Calculated properties

Within r²SCAN+D3(BJ), CsRb2TaTe4 (I-42m) is found to have a lowest zone-center optical phonon frequency (negative if imaginary) of 34.20 cm-1, a ⟨ε∞⟩ of 4.536 and an orientationally averaged refractive index in the long-wavelength limit of 2.130.
Within PBEsol, triclinic Bi₂In₂O₃S₃ (P1) is found to have a formation energy of -0.84 eV per atom.
Within PBEsol, beta-BeO is found to have a volume of 7.1 A^3/atom. In the lab, it shows a volume of 6.97 Å³/atom (diffraction).
orthorhombic N₃Ti₄ (Cmmm) was studied in rMS-RPBEl, where its formation energy equals -1.48 eV per atom.
Within LAK, orthorhombic HfO₈TiW₂ (Imm2) is found to have a D(E) averaged from about 0.4 eV below to about 0.4 eV above EF of 0.345 states/eV per atom.
monoclinic KS₂Sb (C2/c) (uniaxially strained by -0.75% along [010]) was studied in B1WC, where its computed band-gap energy equals 2.40 eV. Experimentally, unstrained KS2Sb (C2/c) has a band gap of 1.67 eV (polycrystal, 300 K, database entry flagged as not calculated).
Within N12-SX, trigonal As₂K₃Na₂Rb (P3m1) (uniaxially strained by -1% along [112̄0]) is found to have a computed band-gap energy of 0.66 eV.
RbSrCO3F (P-6m2) was studied in SevenNet-0+D3(BJ) (machine-learned potential), where its volume equals 16.8 A^3/atom. Experimentally, it has a volume of 16.65 Å³/atom (293 K, diffraction).
Within PBEsol, rhombohedral CrInO₂ (R3̄m) ((112̄0) biaxial strain, ε = +1.5%) is found to have a volume of 12.9 A^3/atom.
Within PET-OMat-S (machine-learned potential), monoclinic GaInSe₃ (Cc) is found to have a Debye temperature ΘD from the average sound velocity of 186.3 K.
Within HSE06+BSE, Sr2InNbO6 (Fm-3m) is found to have an exciton binding energy (lowest direct state) of 1.019 eV, an energy of the first bright exciton of 4.775 eV and a refractive index n at 589 nm with electron-hole interaction of 2.189.
Within HSE06, monoclinic Ca₂GaLi₃ (Cm) is found to have a D(E) averaged from about 0.2 eV below to about 0.2 eV above EF of 0.458 states/eV per atom.
Within HSE06, tetragonal BNaO₂ (I4̄2d) is found to have a computed min. direct gap of 8.429 eV.
Within r²SCAN50, rhombohedral Al₂As₅In₃ (R3m) (uniaxially strained by +1.5% along [0001]) is found to have a volume of 25.6 A^3/atom.
Within r2SCAN, η-Hf₃N₂ (external pressure of 4.5 GPa) is found to have a volume of 13.6 A^3/atom.
tetragonal AlTa₈ (I4/mmm) ((001) biaxial strain, ε = +0.5%) was studied in r2SCAN (remark: without LO-TO splitting), where its maximum zone-center phonon frequency (no LO-TO splitting) equals 305 cm-1.
trigonal LaPt₂SrZn₂ (P3̄m1) was studied in HSE06, where its computed band-gap energy equals 0.00 eV.
orthorhombic AuBaLaS₃ (Cmcm) was studied in HSE06, where its volume equals 26.0 A^3/atom.
rhombohedral AlGaN₂ (R3̄m) (+2.25% [0001] uniaxial strain, lateral dimensions fixed) was studied in PBEsol, where its energy difference ΔE with respect to the unstrained lattice equals 7.647 meV per atom and its applied uniaxial stress (σ > 0 for tension) equals 12.81 GPa.
Within DD-RSH-CAM, tetragonal Ga₂SeSi (I4̄2d) (lattice fixed to that of Ga₂SiTe) is found to have a computed min. direct gap of 1.133 eV.
Within HSE06, Rh5Sn3 (Cmmm) (remark: without LO-TO splitting) is found to have a maximum zone-center phonon frequency (no LO-TO splitting) of 258 cm-1.
monoclinic BiSb₃Te₆ (Cm) was studied in B1WC, where its computed band-gap energy equals 0.61 eV. As measured, BiSb3Te6 (alloy, R-3m) has a band gap of 0.17 eV (FTIR absorption edge).
tetragonal Ir₃Si (P4/mmm) was studied in r2SCAN, where its formation energy equals -0.16 eV per atom. Experimentally, Ir3Si (I4/mcm) has a formation enthalpy of -36.7 kcal/mol (298 K).
tetragonal Au₂SiY₃ (P4/mmm) was studied in HSE06, where its computed band-gap energy equals 0.00 eV.